{"compound": "α-SnO", "space_group": "P4/nmm", "method": "LDA", "remark": "without LO-TO splitting", "highest phonon wavenumber at q = 0 (without LO–TO splitting) [1/cm]": 469}
{"compound": "tin carbide (Sn15C)", "space_group": "Amm2, #38", "method": "GGA-PBE", "V/N [Å3/atom]": 34}
{"compound": "GeS", "space_group": "R3m, #160", "method": "GW (G0W0@PBE)", "theoretical Eg^dir [eV]": 0.591, "expt.": "GeS (Pnma): smallest direct gap 1.7 eV (single crystal, 20 K, photoreflectance)"}
{"compound": "Al6As2PSb3", "space_group": "P31m, #157", "method": "SevenNet-l3i5 (machine-learned potential)", "V/N [Å3/atom]": 26}
{"compound": "cadmium zinc sulfide (Cd2ZnS3)", "space_group": "I-4m2, #119", "system": "uniaxially strained by +1% along [100]", "method": "LDA", "V/N [Å3/atom]": 22}
{"compound": "Ge5SiN8", "space_group": "Pm, #6", "method": "GGA-PBE", "V/N [Å3/atom]": 12}
{"compound": "Ge4SSe7", "space_group": "C2, #5", "method": "LDA", "mh* (harmonic average over directions) [m0]": 0.361}
{"compound": "Sc2InN3", "space_group": "C2/m", "method": "GGA-PBEsol", "lattice constant a [Å]": 10.17, "lattice constant b [Å]": 4.534, "lattice constant c [Å]": 6.424, "crystallographic density Dx [g cm⁻³]": 5.844, "mean nearest-neighbour distance [Å]": 2.236, "cell angle beta (conventional cell) [°]": 108.9}